## Cr3MoO8 (space group Cmmm, No. 65), under 3 GPa
GGA-PBEsol results
magnetic moment per atom: 0.66 μ_B/atom

## CrGeTe3, atomically thin sheet, both in-plane lattice constants changed by -1.2%
r²SCAN results
magnetic moment per atom: 0.60 μ_B/atom

## Ni2FeMn (space group I-4m2, No. 119)
r²SCAN results
remark: not the ground state
magnetic moment per atom: 1.95 μ_B/atom

## Ti3WO8 (space group C2/m, No. 12), (010) biaxial strain, ε∥ = +2.25%, ε⊥ = 0
GGA-PBE results
magnetic moment per atom: 0.10 μ_B/atom

## FeBa3N3 (space group P6_3/m, No. 176)
LDA results
magnetic moment per atom: 0.00 μ_B/atom

## RhCo (space group P-6m2, No. 187)
GGA-PBE results
magnetic moment per atom: 1.26 μ_B/atom

## TaCo2Al (space group P4/mmm)
GGA-PBEsol results
magnetic moment per atom: 0.36 μ_B/atom
measured: TaCo2Al (Fm-3m): saturation moment per atom 0.375 μB

## Pt2CoNi (space group Cmmm, No. 65), biaxial ε∥ = -2%, (010) plane
vdW-DF-cx results
magnetic moment per atom: 0.77 μ_B/atom